Relaxed structures from a DFT study of interstitial Fe in Si2CN4 (Aea2)

They can include metastable forms and reference structures, such as a clean host or a free molecule. Learned potentials proposed many of the starting structures, and made any amorphous part.

A periodic cell (C12FeN48Si24, charge +3, net moment 5 μB), relaxed in HSE06:
85
Lattice="10.9346 0 0 5.4673 -6.963 -7.2743 5.4673 6.963 -7.2743" pbc="T T T"
C 10.994 0 -14.398
C 16.281 0.032 -14.315
N 13.61 -1.222 -12.387
C 13.559 -0.028 -12.028
N 19.336 -1.104 -11.878
C 19.183 0.087 -11.878
N 13.472 1.123 -11.803
N 19.04 1.278 -11.837
Si 7.662 -4.114 -9.738
Si 13.161 -4.141 -9.658
Si 10.414 -2.808 -9.672
Si 15.879 -2.793 -9.688
Si 11.476 2.803 -9.68
Si 16.929 2.813 -9.72
Si 8.742 4.139 -9.682
Si 14.202 4.167 -9.699
C 16.444 0.004 -9.469
N 10.709 -1.176 -9.368
N 16.29 -1.184 -9.449
C 10.905 0.007 -9.397
N 11.098 1.193 -9.377
N 16.599 1.192 -9.441
N 17.091 -3.807 -8.954
N 10.263 3.822 -8.958
N 15.723 3.777 -8.953
N 11.637 -3.783 -8.937
N 8.909 -3.274 -8.935
N 14.367 -3.131 -8.939
N 7.52 3.167 -8.921
N 12.986 3.206 -8.944
Si 5.967 -4.105 -7.272
Si 11.507 -4.131 -7.263
Si 8.729 -2.935 -7.263
Si 14.207 -2.737 -7.265
Si 7.667 2.62 -7.298
Si 13.169 2.876 -7.268
Si 15.895 4.122 -7.299
Si 10.432 4.187 -7.299
N 5.504 -5.79 -7.078
Fe 7.735 5.392 -7.095
N 5.723 5.728 -7.121
N 11.218 -5.817 -7.012
N 8.273 -1.329 -6.984
N 13.896 -1.102 -7.007
C 8.172 -0.144 -7.013
C 13.7 0.08 -7.001
N 8.064 1.057 -6.986
N 10.323 5.87 -7.025
N 13.509 1.265 -6.939
N 8.853 3.735 -6.568
N 7.509 -3.933 -6.518
N 12.995 -3.716 -6.514
N 10.237 -3.249 -6.508
N 15.72 -3.147 -6.503
N 6.227 3.214 -6.514
N 11.656 3.311 -6.52
N 14.395 3.883 -6.529
Si 10.404 -2.786 -4.855
Si 11.481 2.863 -4.865
Si 7.656 -4.135 -4.813
Si 13.154 -4.075 -4.842
Si 4.958 -2.771 -4.825
Si 5.992 2.836 -4.814
Si 8.729 4.086 -4.828
Si 14.223 4.232 -4.84
N 10.725 -1.135 -4.666
C 10.907 0.051 -4.681
C 5.497 0.026 -4.609
N 5.598 1.221 -4.617
N 11.085 1.241 -4.65
N 5.392 -1.167 -4.546
N 6.139 -3.808 -4.09
N 11.639 -3.726 -4.091
N 8.893 -3.192 -4.098
N 3.412 -3.058 -4.082
N 7.516 3.187 -4.068
N 12.989 3.243 -4.114
N 4.8 3.842 -4.091
N 10.245 3.841 -4.11
N 2.522 1.124 -2.333
C 8.253 0.021 -2.169
N 8.43 -1.165 -2.138
C 2.662 -0.023 -2.126
N 8.093 1.209 -2.134
N 2.749 -1.225 -1.783

A periodic cell (C12FeN48Si24, charge +2, net moment 4 μB), relaxed in HSE06 with forces of up to 0.15 eV/Å left:
85
Lattice="10.9346 0 0 5.4673 -6.963 -7.2743 5.4673 6.963 -7.2743" pbc="T T T"
C 11.041 -0.046 -14.361
C 16.258 0.042 -14.335
N 13.688 -1.194 -12.238
N 19.343 -1.106 -11.855
C 13.613 -0.007 -11.923
C 19.171 0.082 -11.891
N 19.006 1.269 -11.884
N 13.514 1.157 -11.723
Si 7.655 -4.137 -9.747
Si 13.156 -4.128 -9.666
Si 10.398 -2.819 -9.683
Si 15.885 -2.806 -9.687
Si 11.47 2.805 -9.674
Si 16.919 2.807 -9.719
Si 8.713 4.118 -9.685
Si 14.209 4.18 -9.689
C 16.428 -0.009 -9.492
N 16.51 1.187 -9.506
N 10.692 -1.18 -9.385
N 16.343 -1.205 -9.438
C 10.901 0.002 -9.399
N 11.109 1.185 -9.363
N 17.083 -3.835 -8.951
N 10.243 3.806 -8.955
N 11.63 -3.777 -8.939
N 8.897 -3.284 -8.938
N 14.36 -3.114 -8.945
N 7.511 3.119 -8.938
N 12.983 3.219 -8.946
N 15.726 3.787 -8.947
Si 5.96 -4.156 -7.268
Si 11.497 -4.12 -7.268
Si 8.706 -2.929 -7.268
Si 14.211 -2.728 -7.269
Si 7.656 2.657 -7.281
Si 13.172 2.906 -7.268
Si 15.94 4.113 -7.28
Si 10.387 4.177 -7.296
N 5.788 5.696 -7.084
Fe 7.968 5.661 -7.089
N 10.258 5.893 -7.061
N 5.508 -5.826 -7.049
N 11.225 -5.819 -7.018
N 8.244 -1.321 -7.008
N 13.917 -1.083 -7.013
C 8.173 -0.128 -7.028
C 13.709 0.099 -7.002
N 8.102 1.074 -6.995
N 13.505 1.283 -6.939
N 8.842 3.748 -6.551
N 7.503 -3.938 -6.511
N 12.982 -3.693 -6.521
N 10.222 -3.245 -6.513
N 15.713 -3.174 -6.51
N 6.161 3.078 -6.513
N 11.657 3.348 -6.524
N 14.4 3.908 -6.536
Si 13.14 -4.073 -4.851
Si 10.395 -2.78 -4.859
Si 11.468 2.881 -4.874
Si 7.664 -4.145 -4.802
Si 4.953 -2.802 -4.83
Si 5.979 2.793 -4.811
Si 8.711 4.096 -4.833
Si 14.219 4.229 -4.845
N 10.737 -1.131 -4.679
C 10.913 0.057 -4.709
N 11.088 1.246 -4.699
N 5.398 -1.197 -4.58
C 5.499 -0.003 -4.555
N 5.601 1.19 -4.465
N 6.139 -3.821 -4.086
N 11.628 -3.721 -4.096
N 8.884 -3.161 -4.095
N 3.412 -3.091 -4.09
N 7.501 3.182 -4.073
N 12.975 3.255 -4.119
N 4.787 3.818 -4.096
N 10.23 3.824 -4.102
N 2.519 1.122 -2.399
C 2.657 -0.039 -2.225
C 8.258 0.037 -2.155
N 8.42 -1.151 -2.126
N 8.11 1.227 -2.12
N 2.758 -1.23 -1.908

A periodic cell (C12FeN48Si24, charge +1, net moment 3 μB), relaxed in HSE06 with forces of up to 0.20 eV/Å left:
85
Lattice="10.9346 0 0 5.4673 -6.963 -7.2743 5.4673 6.963 -7.2743" pbc="T T T"
C 11.382 -0.069 -14.358
C 16.304 0.05 -14.323
N 13.712 -1.175 -12.153
N 19.349 -1.114 -11.88
C 13.631 0.018 -11.91
C 19.167 0.072 -11.906
N 18.98 1.256 -11.882
N 13.53 1.19 -11.727
Si 7.657 -4.137 -9.737
Si 13.147 -4.126 -9.68
Si 10.395 -2.813 -9.692
Si 15.887 -2.823 -9.687
Si 11.46 2.821 -9.677
Si 16.916 2.804 -9.716
Si 8.704 4.13 -9.679
Si 14.207 4.178 -9.682
C 16.418 -0.017 -9.496
N 16.52 1.177 -9.513
N 10.7 -1.171 -9.419
N 16.313 -1.211 -9.439
C 10.896 0.013 -9.425
N 11.089 1.198 -9.383
N 17.087 -3.836 -8.952
N 7.508 3.112 -8.951
N 10.236 3.816 -8.952
N 11.629 -3.76 -8.942
N 8.892 -3.25 -8.944
N 14.362 -3.137 -8.948
N 12.975 3.215 -8.946
N 15.717 3.772 -8.943
Si 5.972 -4.239 -7.269
Si 11.491 -4.11 -7.269
Si 8.707 -2.904 -7.268
Si 14.227 -2.76 -7.271
Si 7.654 2.695 -7.281
Si 13.146 2.883 -7.269
Si 15.927 4.103 -7.269
Si 10.367 4.193 -7.288
N 5.508 -5.863 -7.091
N 11.228 -5.789 -7.016
N 8.28 -1.286 -7.01
N 13.947 -1.106 -7.019
C 8.198 -0.093 -7.035
C 13.699 0.069 -7.018
N 8.121 1.107 -7.009
N 13.452 1.245 -6.968
N 5.733 5.643 -7.019
Fe 7.708 5.816 -7.047
N 10.364 5.889 -7.036
N 8.828 3.776 -6.551
N 7.511 -3.902 -6.513
N 12.978 -3.688 -6.518
N 10.228 -3.217 -6.515
N 15.722 -3.213 -6.518
N 6.137 3.033 -6.519
N 11.632 3.323 -6.526
N 14.381 3.859 -6.533
Si 13.135 -4.08 -4.851
Si 10.393 -2.779 -4.855
Si 11.459 2.88 -4.87
Si 14.214 4.213 -4.853
Si 7.668 -4.135 -4.814
Si 4.946 -2.823 -4.848
Si 5.977 2.779 -4.818
Si 8.706 4.121 -4.846
N 10.75 -1.134 -4.662
C 10.921 0.054 -4.688
N 11.094 1.242 -4.673
N 5.359 -1.204 -4.607
C 5.49 -0.015 -4.557
N 5.619 1.174 -4.445
N 6.145 -3.806 -4.084
N 11.62 -3.73 -4.096
N 3.41 -3.103 -4.087
N 8.882 -3.145 -4.091
N 7.495 3.192 -4.085
N 12.969 3.248 -4.117
N 4.779 3.8 -4.1
N 10.224 3.823 -4.104
N 2.56 1.14 -2.367
C 2.675 -0.027 -2.202
C 8.244 0.034 -2.157
N 8.416 -1.153 -2.119
N 8.069 1.219 -2.148
N 2.77 -1.221 -1.913

A periodic cell (C12FeN48Si24, net moment 2 μB), relaxed in HSE06 with forces of up to 0.22 eV/Å left:
85
Lattice="10.9346 0 0 5.4673 -6.963 -7.2743 5.4673 6.963 -7.2743" pbc="T T T"
C 10.936 -0.087 -14.29
C 16.4 -0.036 -14.306
N 19.198 1.189 -12.015
N 19.29 -1.216 -11.949
C 13.667 -0.041 -11.865
N 13.497 1.144 -11.856
N 13.842 -1.229 -11.824
C 18.925 0.003 -11.799
Fe 17.74 -1.26 -10.89
Si 7.662 -4.189 -9.693
Si 13.113 -4.195 -9.699
Si 15.857 -2.913 -9.68
Si 10.384 -2.847 -9.699
C 16.669 -0.068 -9.735
Si 16.921 2.695 -9.697
Si 11.448 2.79 -9.693
Si 8.707 4.106 -9.687
Si 14.205 4.096 -9.69
N 16.383 -1.303 -9.535
N 10.722 -1.209 -9.467
C 10.898 -0.021 -9.469
N 11.07 1.163 -9.417
N 16.486 1.1 -9.346
N 15.72 3.719 -8.961
N 17.07 -3.899 -8.938
N 11.606 -3.802 -8.948
N 8.866 -3.21 -8.939
N 14.342 -3.242 -8.944
N 7.506 3.107 -8.95
N 12.967 3.141 -8.949
N 10.236 3.769 -8.942
Si 5.989 -4.235 -7.253
Si 11.449 -4.171 -7.273
Si 8.711 -2.859 -7.256
Si 14.194 -2.875 -7.267
Si 7.673 2.767 -7.273
Si 13.119 2.753 -7.284
Si 10.395 4.118 -7.265
Si 15.871 4.066 -7.289
N 11.07 -5.81 -7.056
C 13.671 -0.053 -7.057
N 5.678 -5.87 -6.987
N 8.324 -1.233 -7.012
N 13.897 -1.229 -7.046
C 8.204 -0.04 -7.019
N 13.437 1.121 -7.011
N 8.091 1.153 -6.975
N 5.273 5.694 -6.998
N 10.799 5.734 -6.949
N 7.5 -3.836 -6.515
N 12.949 -3.793 -6.52
N 15.699 -3.268 -6.517
N 10.226 -3.221 -6.516
N 6.157 3.117 -6.525
N 11.609 3.131 -6.523
N 14.36 3.685 -6.532
N 8.875 3.763 -6.523
Si 5.985 2.762 -4.852
Si 11.443 2.755 -4.857
Si 14.22 4.114 -4.884
Si 7.663 -4.187 -4.837
Si 13.153 -4.201 -4.849
Si 4.923 -2.868 -4.848
Si 10.411 -2.887 -4.836
Si 8.706 4.104 -4.845
N 10.812 -1.252 -4.591
N 5.327 -1.238 -4.638
C 10.979 -0.067 -4.604
C 5.468 -0.049 -4.63
N 5.609 1.142 -4.568
N 11.157 1.122 -4.565
N 11.618 -3.879 -4.103
N 6.147 -3.822 -4.092
N 3.403 -3.181 -4.092
N 8.884 -3.218 -4.094
N 7.492 3.136 -4.098
N 12.92 3.266 -4.071
N 4.765 3.733 -4.099
N 10.218 3.706 -4.099
N 2.637 1.154 -2.289
C 8.188 -0.051 -2.185
C 2.739 -0.04 -2.222
N 7.99 1.133 -2.178
N 2.848 -1.23 -2.116
N 8.384 -1.232 -2.145

A periodic cell (C12FeN48Si24, charge -1, net moment 3 μB), relaxed in HSE06 with forces of up to 0.23 eV/Å left:
85
Lattice="10.9346 0 0 5.4673 -6.963 -7.2743 5.4673 6.963 -7.2743" pbc="T T T"
C 11.319 0.052 -14.365
C 16.447 -0.036 -14.306
C 13.488 0.074 -12.519
N 13.707 -1.191 -12.43
C 19.169 0.07 -11.864
N 19.295 -1.126 -11.839
N 13.506 1.115 -11.804
N 19.039 1.264 -11.83
Si 7.661 -4.254 -9.693
Si 13.156 -4.116 -9.701
Si 10.393 -2.837 -9.675
Si 15.881 -2.812 -9.706
Si 11.475 2.804 -9.689
Si 16.921 2.828 -9.7
Si 14.202 4.154 -9.71
Si 8.709 4.219 -9.613
N 16.241 -1.176 -9.462
C 16.374 0.015 -9.494
N 16.511 1.205 -9.471
N 10.736 -1.196 -9.405
C 10.931 -0.012 -9.423
N 11.115 1.174 -9.377
N 17.078 -3.788 -8.955
N 7.516 3.121 -8.957
N 10.258 3.784 -8.956
N 11.641 -3.785 -8.935
N 8.892 -3.262 -8.95
N 14.364 -3.151 -8.936
N 12.985 3.205 -8.937
N 15.716 3.806 -8.942
Si 5.938 -4.2 -7.277
Si 11.495 -4.165 -7.261
Si 8.704 -2.926 -7.28
Si 14.212 -2.776 -7.258
Si 7.657 2.717 -7.289
Si 13.185 2.872 -7.26
Si 10.417 4.104 -7.282
Si 15.928 4.202 -7.268
N 16.263 -5.771 -7.094
C 8.147 -0.109 -7.059
Fe 7.662 6.152 -7.053
N 11.245 -5.829 -7.024
N 8.339 -1.29 -7.021
N 13.849 -1.134 -7.035
C 13.721 0.058 -7.036
N 7.947 1.074 -7.048
N 13.598 1.252 -6.988
N 5.638 5.753 -7.049
N 10.72 5.754 -6.989
N 7.48 -3.87 -6.536
N 12.982 -3.722 -6.497
N 10.226 -3.261 -6.518
N 15.717 -3.139 -6.501
N 6.156 3.133 -6.524
N 11.662 3.197 -6.516
N 8.929 3.618 -6.543
N 14.383 3.883 -6.519
Si 7.659 -4.237 -4.852
Si 10.38 -2.826 -4.859
Si 8.713 4.168 -4.912
Si 13.162 -4.068 -4.815
Si 4.95 -2.788 -4.82
Si 5.994 2.841 -4.835
Si 11.464 2.839 -4.843
Si 14.191 4.193 -4.827
N 10.729 -1.173 -4.673
C 10.903 0.016 -4.659
N 5.386 -1.168 -4.571
C 5.51 0.025 -4.564
N 11.059 1.206 -4.615
N 5.658 1.214 -4.51
N 6.143 -3.807 -4.09
N 11.627 -3.744 -4.091
N 8.872 -3.205 -4.107
N 3.407 -3.047 -4.051
N 7.502 3.249 -4.089
N 12.974 3.201 -4.092
N 4.775 3.812 -4.09
N 10.226 3.827 -4.119
N 2.551 1.076 -2.308
N 8.379 -1.168 -2.187
C 8.23 0.022 -2.228
N 8.075 1.211 -2.236
N 2.823 -1.225 -1.661
C 2.568 0.048 -1.576

A periodic cell (C12FeN48Si24, charge -2, net moment 2 μB), relaxed in HSE06 with forces of up to 0.14 eV/Å left:
85
Lattice="10.9346 0 0 5.4673 -6.963 -7.2743 5.4673 6.963 -7.2743" pbc="T T T"
C 16.457 -0.06 -14.312
C 11.336 0.103 -14.3
C 13.424 0.076 -12.597
N 13.718 -1.188 -12.452
C 19.16 0.049 -11.854
N 19.295 -1.145 -11.832
N 13.483 1.095 -11.823
N 19.011 1.24 -11.809
Si 7.676 -4.283 -9.687
Si 13.161 -4.116 -9.707
Si 10.397 -2.844 -9.674
Si 15.891 -2.817 -9.701
Si 11.479 2.805 -9.695
Si 16.924 2.833 -9.687
Si 14.208 4.148 -9.709
Si 8.71 4.238 -9.611
N 16.243 -1.174 -9.454
C 16.363 0.02 -9.489
N 16.487 1.212 -9.467
N 10.751 -1.202 -9.419
C 10.946 -0.017 -9.439
N 11.129 1.169 -9.393
N 7.523 3.119 -8.958
N 10.261 3.768 -8.951
N 11.646 -3.794 -8.932
N 17.088 -3.794 -8.95
N 8.897 -3.256 -8.943
N 14.368 -3.155 -8.935
N 12.991 3.199 -8.936
N 15.726 3.829 -8.94
Si 5.937 -4.193 -7.262
Si 11.502 -4.188 -7.258
Si 8.717 -2.916 -7.273
Si 14.211 -2.786 -7.257
Si 7.654 2.734 -7.285
Si 13.199 2.864 -7.26
Si 10.417 4.08 -7.277
Si 15.934 4.263 -7.26
C 8.154 -0.098 -7.067
N 7.87 1.066 -7.072
Fe 7.607 6.291 -7.077
N 11.248 -5.849 -7.033
N 5.291 -5.728 -7.017
N 8.433 -1.262 -7.018
N 13.785 -1.155 -7.039
C 13.704 0.042 -7.048
N 13.62 1.239 -7.011
N 10.75 5.728 -6.995
N 5.519 5.82 -7.014
N 7.479 -3.828 -6.527
N 12.993 -3.752 -6.493
N 10.238 -3.278 -6.516
N 15.723 -3.093 -6.501
N 6.158 3.166 -6.526
N 11.676 3.179 -6.516
N 8.965 3.548 -6.522
N 14.39 3.867 -6.514
Si 7.66 -4.259 -4.855
Si 10.382 -2.841 -4.856
Si 8.719 4.194 -4.928
Si 13.164 -4.089 -4.805
Si 4.948 -2.779 -4.812
Si 11.465 2.831 -4.84
Si 6.007 2.856 -4.844
Si 14.192 4.176 -4.825
N 10.729 -1.186 -4.671
C 10.899 0.004 -4.661
C 5.502 0.035 -4.562
N 5.678 1.221 -4.552
N 11.052 1.194 -4.625
N 5.351 -1.154 -4.529
N 6.15 -3.79 -4.089
N 11.629 -3.754 -4.085
N 8.878 -3.219 -4.102
N 3.41 -3.072 -4.053
N 12.975 3.189 -4.088
N 7.512 3.255 -4.09
N 4.778 3.804 -4.086
N 10.234 3.821 -4.112
N 2.585 1.057 -2.353
N 8.358 -1.174 -2.209
C 8.226 0.018 -2.242
N 8.081 1.209 -2.246
N 2.836 -1.222 -1.686
C 2.58 0.063 -1.541

A periodic cell (C12FeN48Si24, charge -3, net moment 1 μB), relaxed in HSE06 with forces of up to 0.27 eV/Å left:
85
Lattice="10.9346 0 0 5.4673 -6.963 -7.2743 5.4673 6.963 -7.2743" pbc="T T T"
C 16.453 -0.074 -14.31
C 11.423 0.11 -14.315
C 13.459 0.087 -12.631
N 13.713 -1.183 -12.342
C 19.165 0.045 -11.851
N 19.288 -1.149 -11.821
N 13.514 1.104 -11.821
N 19.02 1.237 -11.805
Si 7.665 -4.294 -9.686
Si 13.16 -4.123 -9.715
Si 10.397 -2.857 -9.676
Si 15.883 -2.817 -9.707
Si 11.484 2.798 -9.697
Si 16.924 2.841 -9.678
Si 14.214 4.141 -9.71
Si 8.704 4.262 -9.602
N 16.216 -1.166 -9.466
C 16.35 0.025 -9.496
N 16.491 1.215 -9.465
N 10.759 -1.213 -9.42
C 10.954 -0.028 -9.441
N 11.135 1.157 -9.389
N 7.528 3.115 -8.961
N 10.26 3.752 -8.954
N 11.646 -3.806 -8.929
N 17.09 -3.766 -8.949
N 8.895 -3.256 -8.947
N 14.362 -3.161 -8.935
N 12.994 3.194 -8.934
N 15.723 3.827 -8.937
Si 5.944 -4.194 -7.262
Si 11.504 -4.201 -7.254
Si 8.726 -2.903 -7.278
Si 14.21 -2.796 -7.256
Si 7.643 2.752 -7.283
Si 13.204 2.865 -7.257
Si 10.406 4.063 -7.279
Si 15.944 4.313 -7.256
N 13.751 -1.165 -7.053
C 8.167 -0.081 -7.076
C 13.688 0.034 -7.056
N 7.832 1.07 -7.075
Fe 7.643 6.389 -7.068
N 11.256 -5.864 -7.032
N 5.331 -5.715 -7.011
N 8.497 -1.233 -7.033
N 13.62 1.231 -7.014
N 10.752 5.714 -6.993
N 5.424 5.862 -7.014
N 7.48 -3.783 -6.523
N 12.994 -3.761 -6.49
N 10.242 -3.285 -6.515
N 15.724 -3.079 -6.502
N 6.147 3.169 -6.528
N 11.672 3.163 -6.518
N 8.967 3.53 -6.513
N 14.389 3.862 -6.513
Si 7.668 -4.266 -4.863
Si 10.384 -2.848 -4.854
Si 6.003 2.849 -4.855
Si 8.703 4.215 -4.923
Si 13.171 -4.09 -4.8
Si 4.949 -2.792 -4.811
Si 11.463 2.833 -4.837
Si 14.193 4.171 -4.831
N 10.739 -1.192 -4.675
C 10.908 -0.002 -4.667
C 5.494 0.023 -4.568
N 5.649 1.21 -4.578
N 11.055 1.189 -4.641
N 5.366 -1.17 -4.515
N 6.154 -3.794 -4.087
N 11.632 -3.759 -4.083
N 8.88 -3.212 -4.104
N 3.413 -3.072 -4.05
N 7.508 3.224 -4.098
N 12.973 3.195 -4.087
N 4.774 3.788 -4.084
N 10.23 3.809 -4.112
N 2.554 1.049 -2.361
N 8.333 -1.184 -2.225
C 8.218 0.01 -2.241
N 8.081 1.201 -2.237
N 2.848 -1.216 -1.703
C 2.534 0.068 -1.509

A periodic cell (C12FeN48Si24, charge -4), relaxed in HSE06 with forces of up to 0.26 eV/Å left:
85
Lattice="10.9346 0 0 5.4673 -6.963 -7.2743 5.4673 6.963 -7.2743" pbc="T T T"
C 16.439 -0.08 -14.311
C 11.415 0.031 -14.297
C 13.498 0.106 -12.707
N 13.72 -1.17 -12.293
N 13.545 1.133 -11.878
N 19.258 -1.174 -11.818
C 19.156 0.023 -11.848
N 19.022 1.217 -11.792
Si 7.676 -4.294 -9.666
Si 13.159 -4.132 -9.715
Si 10.405 -2.85 -9.681
Si 15.885 -2.823 -9.707
Si 11.485 2.807 -9.715
Si 16.924 2.841 -9.674
Si 14.209 4.136 -9.712
Si 8.697 4.286 -9.595
N 16.188 -1.164 -9.461
C 10.984 -0.028 -9.468
C 16.336 0.025 -9.489
N 16.493 1.213 -9.452
N 10.816 -1.216 -9.436
N 11.137 1.161 -9.424
N 7.528 3.106 -8.96
N 10.261 3.742 -8.957
N 11.642 -3.813 -8.932
N 17.099 -3.744 -8.945
N 8.9 -3.206 -8.948
N 14.363 -3.178 -8.936
N 12.993 3.182 -8.936
N 15.716 3.823 -8.943
Si 5.967 -4.216 -7.259
Si 11.501 -4.214 -7.257
Si 8.745 -2.868 -7.276
Si 14.215 -2.828 -7.254
Si 7.638 2.771 -7.28
Si 13.188 2.837 -7.259
Si 10.403 4.062 -7.284
Si 15.909 4.336 -7.255
C 8.19 -0.051 -7.066
C 13.664 -0.004 -7.068
N 7.791 1.079 -7.055
Fe 7.654 6.4 -7.065
N 11.238 -5.869 -7.036
N 5.4 -5.725 -6.977
N 8.59 -1.183 -7.034
N 13.732 -1.202 -7.046
N 13.585 1.192 -7.046
N 10.798 5.698 -6.994
N 16.077 5.913 -7.003
N 12.998 -3.796 -6.49
N 7.482 -3.702 -6.522
N 10.261 -3.273 -6.516
N 15.73 -3.086 -6.513
N 6.151 3.207 -6.527
N 11.663 3.15 -6.52
N 8.961 3.546 -6.512
N 14.384 3.792 -6.501
Si 7.685 -4.26 -4.886
Si 6.01 2.871 -4.858
Si 8.695 4.251 -4.922
Si 13.183 -4.107 -4.794
Si 10.398 -2.859 -4.848
Si 4.946 -2.788 -4.825
Si 11.458 2.826 -4.834
Si 14.184 4.149 -4.833
N 10.784 -1.209 -4.66
C 10.927 -0.016 -4.655
C 5.481 0.04 -4.591
N 5.641 1.228 -4.603
N 11.048 1.177 -4.636
N 5.346 -1.151 -4.545
N 6.169 -3.765 -4.097
N 11.64 -3.78 -4.083
N 8.891 -3.2 -4.104
N 3.419 -3.08 -4.051
N 7.514 3.221 -4.093
N 12.969 3.173 -4.082
N 4.77 3.791 -4.084
N 10.227 3.806 -4.111
N 2.582 1.076 -2.29
N 8.305 -1.192 -2.246
C 8.203 0.001 -2.245
N 8.069 1.194 -2.233
N 2.854 -1.209 -1.712
C 2.572 0.095 -1.411

A periodic cell (C12FeN48Si24, net moment 4 μB), relaxed in HSE06 with forces of up to 0.20 eV/Å left:
85
Lattice="10.9346 0 0 5.4673 -6.963 -7.2743 5.4673 6.963 -7.2743" pbc="T T T"
C 16.443 -0.064 -14.266
C 10.919 -0.049 -14.29
N 19.219 1.074 -11.976
N 18.893 -1.326 -11.87
C 18.692 -0.059 -11.879
C 13.697 -0.032 -11.865
N 13.413 1.129 -11.861
N 14.025 -1.193 -11.823
Fe 16.899 -0.929 -11.669
N 17.122 3.006 -11.367
C 16.575 -0.018 -9.88
Si 7.7 -4.219 -9.669
Si 13.15 -4.167 -9.7
Si 15.919 -2.876 -9.69
Si 10.399 -2.796 -9.697
N 16.389 -1.267 -9.66
Si 16.947 2.674 -9.668
Si 11.466 2.84 -9.673
Si 8.723 4.096 -9.675
Si 14.239 4.099 -9.692
C 10.892 0.031 -9.458
N 10.742 -1.161 -9.437
N 11.042 1.22 -9.422
N 16.557 1.081 -9.275
N 11.642 -3.76 -8.958
N 17.111 -3.863 -8.931
N 8.898 -3.202 -8.938
N 14.395 -3.23 -8.95
N 7.54 3.088 -8.927
N 12.993 3.161 -8.936
N 15.744 3.724 -8.941
N 10.274 3.85 -8.909
Si 6.008 -4.203 -7.251
Si 11.491 -4.186 -7.304
Si 8.748 -2.869 -7.253
Si 14.21 -2.888 -7.266
Si 13.152 2.747 -7.273
Si 15.876 4.093 -7.265
N 11.115 -5.872 -7.227
Si 7.678 2.752 -7.25
Si 10.425 4.109 -7.215
C 13.669 -0.073 -7.064
N 5.656 -5.831 -7.001
N 13.824 -1.262 -7.034
N 8.434 -1.232 -6.974
C 8.245 -0.046 -6.979
N 13.497 1.113 -7.039
N 5.255 5.732 -6.985
N 8.073 1.14 -6.92
N 10.848 5.721 -6.658
N 12.993 -3.873 -6.523
N 7.52 -3.822 -6.503
N 10.257 -3.297 -6.507
N 15.724 -3.226 -6.508
N 6.17 3.15 -6.503
N 11.629 3.084 -6.515
N 14.359 3.717 -6.513
N 8.893 3.755 -6.511
Si 13.198 -4.293 -4.836
Si 7.665 -4.171 -4.827
Si 10.463 -2.956 -4.827
Si 4.927 -2.832 -4.835
Si 11.49 2.668 -4.844
Si 5.979 2.817 -4.83
Si 8.752 4.104 -4.838
Si 14.145 4.101 -4.841
N 10.884 -1.329 -4.6
N 5.242 -1.178 -4.623
C 10.968 -0.135 -4.619
C 5.421 0.008 -4.607
N 11.05 1.064 -4.587
N 5.593 1.196 -4.535
N 6.174 -3.752 -4.069
N 8.93 -3.265 -4.086
N 3.43 -3.239 -4.074
N 13.008 3.013 -4.089
N 7.508 3.186 -4.092
N 10.289 3.701 -4.12
N 4.763 3.825 -4.104
N 8.413 -1.217 -2.209
C 8.215 -0.033 -2.229
N 8.009 1.15 -2.206
N 2.821 -1.252 -2.148
C 2.729 -0.057 -2.138
N 2.639 1.137 -2.066

A periodic cell (C12FeN48Si24, charge +3, net moment 5 μB), relaxed in DD-RSH-CAM:
85
Lattice="10.9346 0 0 5.4673 -6.963 -7.2743 5.4673 6.963 -7.2743" pbc="T T T"
C 11.027 0.007 -14.406
C 16.283 0.026 -14.338
N 13.635 -1.202 -12.393
C 13.562 -0.008 -12.044
N 19.359 -1.108 -11.906
C 19.174 0.071 -11.9
N 18.998 1.25 -11.863
N 13.452 1.135 -11.849
Si 7.663 -4.105 -9.716
Si 13.157 -4.143 -9.653
Si 10.418 -2.809 -9.669
Si 15.87 -2.793 -9.681
Si 11.477 2.806 -9.673
Si 16.922 2.813 -9.706
Si 8.736 4.124 -9.667
Si 14.201 4.17 -9.684
N 16.229 -1.167 -9.488
C 16.422 0.009 -9.494
N 16.61 1.185 -9.463
N 10.703 -1.167 -9.413
C 10.917 0.005 -9.438
N 11.132 1.18 -9.428
N 11.646 -3.763 -8.92
N 17.1 -3.769 -8.933
N 8.918 -3.272 -8.922
N 14.375 -3.164 -8.922
N 7.5 3.185 -8.899
N 12.975 3.227 -8.926
N 10.248 3.786 -8.933
N 15.71 3.761 -8.931
Si 5.974 -4.085 -7.259
Si 11.499 -4.132 -7.254
Si 8.741 -2.914 -7.257
Si 14.198 -2.751 -7.257
Si 7.659 2.628 -7.287
Si 13.167 2.863 -7.261
Si 15.899 4.117 -7.283
Si 10.438 4.177 -7.285
N 5.568 -5.792 -7.094
Fe 7.76 5.407 -7.086
N 5.743 5.735 -7.123
N 11.199 -5.824 -7.044
N 8.335 -1.294 -7.011
N 13.902 -1.109 -7.035
C 8.197 -0.122 -7.03
C 13.693 0.065 -7.03
N 8.058 1.069 -7
N 13.488 1.241 -6.979
N 10.336 5.864 -7.044
N 8.846 3.75 -6.561
N 7.501 -3.866 -6.5
N 12.982 -3.716 -6.498
N 10.233 -3.257 -6.49
N 15.701 -3.169 -6.483
N 6.228 3.221 -6.498
N 11.659 3.301 -6.5
N 14.401 3.852 -6.512
Si 7.655 -4.108 -4.807
Si 13.144 -4.091 -4.831
Si 4.947 -2.773 -4.812
Si 10.408 -2.787 -4.843
Si 5.993 2.831 -4.809
Si 11.48 2.851 -4.847
Si 8.727 4.093 -4.817
Si 14.222 4.218 -4.83
N 10.718 -1.133 -4.673
C 10.919 0.042 -4.684
N 11.118 1.222 -4.652
N 5.332 -1.155 -4.563
C 5.485 0.025 -4.621
N 5.634 1.208 -4.631
N 6.152 -3.774 -4.072
N 11.642 -3.716 -4.072
N 8.903 -3.2 -4.077
N 3.415 -3.099 -4.06
N 7.507 3.21 -4.055
N 12.981 3.248 -4.091
N 4.787 3.81 -4.076
N 10.233 3.813 -4.096
N 2.504 1.122 -2.303
N 8.451 -1.156 -2.151
C 8.243 0.019 -2.188
N 8.05 1.193 -2.168
C 2.662 -0.016 -2.116
N 2.767 -1.216 -1.777
